Computed values

Within r2SCAN, Nb2Au2Hg7Pb5S4 (P3m1) (remark: the magnetic order is undecided) is found to have a largest site-resolved magnetic moment of 0.23 Bohr magnetons, a saturation magnetisation μ_0M_s of 0.02 T, a magnitude of the spin polarization at the Fermi level of 28 % and a FM stabilisation energy against the most favourable competing order of 0.0 meV per magnetic atom.
Within r²SCAN+D4, Li14Pt5B10C10 (R-3m) is found to have a D_calc of 6.08 g/cm^3, an energy relative to competing phases of 39 meV/atom and a N(E_F) of 0.14 per eV per atom.
GdCu3Al4O12 (Im-3) was studied in r²SCAN+U, where its bulk modulus equals 231 GPa.
Within r2SCAN, NbNi6Be (Pm-3m) is found to have a ΔH_f of -0.2 eV/atom.
monoclinic TaS3 (P21/m) was studied in r²SCAN+rVV10, where its Wulff-shape surface energy Σγ_hkl A_hkl/ΣA_hkl equals 0.39 J m-2, its fraction of the Wulff shape covered by the predominant {hkl} family equals 55 %, its flatness of the crystal's equilibrium form equals 2.43, its elongation of the Wulff shape equals 2.15, its sphericity of the equilibrium crystal shape equals 0.70 and its E_form (5 nm NP) equals -0.886 eV/atom.
Within r2SCAN, NaCuO (I4/mmm) is found to have a bulk modulus of 52 GPa.
Within r2SCAN, Sc2SeS2 (Immm) is found to have an elastic shear modulus of 38 GPa and a Young's modulus (Y) of 94 GPa.
Within r²SCAN+rVV10, LiIn2AsTe2 (I-4m2) is found to have a calculated VBM–CBM gap of 1.0 eV.
TaIn (P4/nmm) (no spin) was studied in r2SCAN, where its V/N equals 20 Å3/atom.
The (10-10) surface of Ti5W4Al2B4C5 (P63/mmc) was studied in r2SCAN, where its electron work function equals 4.0 eV.
Within HSE06, ordered In0.5Al0.5P (F-43m) is found to have a calculated VBM–CBM gap of 1.9 eV. Experiment gives In0.5Al0.5P (alloy, F-43m) a smallest direct gap of 2.69 eV (film, 5 K).
RaTm2Se4 (Pnma) was studied in r2SCAN, where its V/N equals 29 Å3/atom.
Within r2SCAN, AgTaO3(10-1) (C2/m) is found to have a surface energy per unit area of 0.7 J m-2.
Within r2SCAN, K4Ga2O3(O2)2 (C2) is found to have a D_calc of 3.16 g/cm^3, an energy relative to competing phases of 119 meV/atom and an energy of cohesion of 3.77 eV/atom.
Within RPBE, Ag45Bi30As2(001) (P-1) (slab: large) (remark: relaxed again to a volume 10% larger than its try's) is found to have a RPBE adsorption energy of COOH of 0.24 eV, a RPBE adsorption energy of HCOO of -0.32 eV and a difference in adsorption energies ΔΔE_ads(COOH − HCOO) at the RPBE level of 0.56 eV.
Within DD-RSH-CAM with spin-orbit coupling, Bi2WO6 (C2/m) is found to have a calculated smallest vertical gap relative to the band gap E_g, both from DD-RSH-CAM of 0.18 eV.